First-principles data

formula  symmetry  case  experiment  functional  remark  result
monoclinic Ge₂SiN₄  #9  -2% [010] uniaxial strain  -  PBEsol  -  energy relative to the unstrained cell 3.956 meV/atom; uniaxial stress, positive in tension -5.840 GPa
cubic SrTiO₃  -  -  volume 11.91 Å³/atom (diffraction)  LDA  -  volume 12 Å³/atom
trigonal HfMoCN  #156  (0001) in-plane biaxial strain of -3.6%, no out-of-plane cell relaxation  -  r²SCAN  -  theoretical band gap 0.0 eV
hexagonal HgZnSe₂  #186  -  -  PBE  -  volume 27 Å³/atom
MoRu  P4/mmm  -  -  PW91  without LO-TO splitting  highest zone-center phonon 199 cm-1
rock-salt TiN  Fm-3m  -  formation enthalpy -338 kJ/mol, or -1.75 eV/atom (cubic, 298 K)  PBE  -  formation energy -1.8 eV/atom
orthorhombic FeCoNi₂  #47  -3% equibiaxial strain in (001)  -  EAM (force field)  -  volume 11 Å³/atom
In₂SbI  -  ultrathin sheet  -  HSE06  -  theoretical smallest direct gap 1.789 eV
orthorhombic YSc₂In₂N₅  #44  -1% equibiaxial strain in (001)  -  LDA  doubtful  mean electronic relative permittivity 9.963; long-wavelength refractive index (mean over directions) 3.156
CdCePd  P-62m  -  a = 7.681 Å  PBEsol  -  lattice constant a 7.548 Å; lattice constant c 3.968 Å; density 9.133 g/cm³; mean distance to the nearest neighbour 2.869 Å
villiaumite (NaF)  -  -1% equibiaxial strain in (001)  unstrained NaF (Fm-3m): band gap 11.5 eV (approximate)  r²SCAN  -  theoretical band gap 7.5 eV
orthorhombic Ba₂BiTaO₆  #38  constrained to the Pb₂BiTaO₆ lattice  -  PBEsol  doubtful  hole mass (harmonic mean over directions) 0.197 m_e
cubic RuCo₂  #225  -  -  PET-OMat-S (machine-learned potential)  -  volume 14 Å³/atom
hexagonal ZrNbN₂  #187  +4.5% [112̄0] uniaxial strain  -  PET-OMat-S (machine-learned potential)  -  volume 12 Å³/atom
tetragonal SrAgSF  #129  -2.4% [001] uniaxial strain  -  PBEsol  -  lowest optical phonon at the zone centre (negative if imaginary) 44.13 cm⁻¹
tetragonal Pb₂HfTiO₆  #99  -  -  PBEsol  doubtful  electron effective mass 0.47 m_e
Ta2O5  Pmm2  at 5 GPa  -  LDA  -  longest distance from O to its first shell of neighbours 2.115 Å; change in volume -2.124 %
trigonal CaMg₂Bi₂  #164  -1.5% [0001] uniaxial strain  -  r2SCAN+D3(BJ)  -  electron effective mass 0.29 m_e
trigonal FeNiSbBr  #156  -  -  PBEsol  -  magnetic moment 0.5 μB/atom
WHfCN  P4/mmm  -  -  SevenNet-l3i5 (machine-learned potential)  -  volume 11 Å³/atom
hexagonal SbB₃N₄  #187  -  -  LDA  -  formation energy 0.9 eV/atom
monoclinic Zr₄S₃Se₃Te₂  #6  constrained to the Mo₄S₃Se₃Te₂ lattice  -  PBE+D3(BJ)  -  density of states within about 0.4 eV of the Fermi level 0.694 states/eV per atom
trigonal Cr₅P₄I₄  #156  +1% equibiaxial strain in (0001)  -  PBEsol  -  theoretical band gap 0.0 eV
orthorhombic SnSiO₄  #44  -  -  HSEsol  -  theoretical band gap 4.6 eV